Y5Al (space group C2/m, no. 12); r²SCAN; volume per atom: 30.4 Å3/atom
Cs2CePm2Se6 (space group C2/m, no. 12); r2SCAN+rVV10; volume per atom: 36.0 Å3/atom
TlSr2YCl8 (space group P2/m, no. 10); r2SCAN+rVV10; volume per atom: 31.6 Å3/atom
C22H30MgN4O12 (space group P-1, no. 2); r2SCAN+rVV10; volume per atom: 8.9 Å3/atom
Cs3TiBr6 (space group C2/c, no. 15); r2SCAN+U+rVV10; volume per atom: 40.6 Å3/atom
La6OsI10 (space group P-1); r2SCAN+rVV10; volume per atom: 41.8 Å3/atom [experiment: volume 41.38 Å³/atom (293 K, diffraction)]
RbCo2PdBr8 (space group P-1); r2SCAN+U+rVV10; volume per atom: 28.7 Å3/atom
SrMg2Zn2Sn2 (space group R-3m, no. 166); r²SCAN; volume per atom: 23.7 Å3/atom
ZrNb5 (space group Cmmm, no. 65); r²SCAN; volume per atom: 18.8 Å3/atom
Mg14ZrBi (space group P-6m2, no. 187); r²SCAN; volume per atom: 22.9 Å3/atom
C15H12N2O3 (space group P2_1, no. 4); r2SCAN+rVV10; volume per atom: 9.9 Å3/atom
Ca8Sb4H2O (space group I4/mmm, no. 139); r²SCAN; volume per atom: 24.2 Å3/atom
RbNpNbO6 (space group Imma); r2SCAN+U; volume per atom: 17.1 Å3/atom
Sc6AgGa3 (space group P21/m); r²SCAN; volume per atom: 20.1 Å3/atom
NiFeCr4S8 (space group F-43m); r²SCAN; volume per atom: 17.2 Å3/atom
NbV2Au2 (space group I4/mmm, no. 139); r²SCAN; volume per atom: 16.3 Å3/atom
C5H6O3 (space group P2_1/c, no. 14); r2SCAN+rVV10; volume per atom: 8.9 Å3/atom [experiment: volume 9.47 Å³/atom (100 K, diffraction)]
ZnGa4Bi (space group C2/m, no. 12); r²SCAN; volume per atom: 21.6 Å3/atom
Cr2Pt8P (space group P4/mmm, no. 123); r²SCAN; volume per atom: 15.0 Å3/atom
Pd12Au3In (space group P4/mmm, no. 123); r²SCAN; volume per atom: 15.6 Å3/atom
La3Al2Si4 (space group C2/m); r²SCAN; volume per atom: 22.6 Å3/atom
Sr2Au6Sn (space group Fm-3m, no. 225); r²SCAN; volume per atom: 23.8 Å3/atom
NpOsSi (space group Pnma); r²SCAN; volume per atom: 17.8 Å3/atom
MgZr3Tc2 (space group P4/mmm, no. 123); r²SCAN; volume per atom: 19.5 Å3/atom
Ca2Pd4AuAs3 (space group P-4m2, no. 115); r²SCAN; volume per atom: 19.2 Å3/atom
Zr3Ru2Ag (space group P4/mmm); r²SCAN; volume per atom: 18.3 Å3/atom
SrPdAu4 (space group F-43m); r²SCAN; volume per atom: 20.1 Å3/atom
VAgAl2 (space group P4/mmm, no. 123); r²SCAN; volume per atom: 15.2 Å3/atom
ZrTi2Ta (space group P4/mmm, no. 123); r²SCAN; volume per atom: 19.3 Å3/atom
LaYCu (space group I4mm, no. 107); r²SCAN; volume per atom: 27.3 Å3/atom
SrPdCu2Si (space group Imm2, no. 44); r²SCAN; volume per atom: 18.0 Å3/atom
NaLaBr4 (space group P2/c, no. 13); r2SCAN+rVV10; volume per atom: 33.6 Å3/atom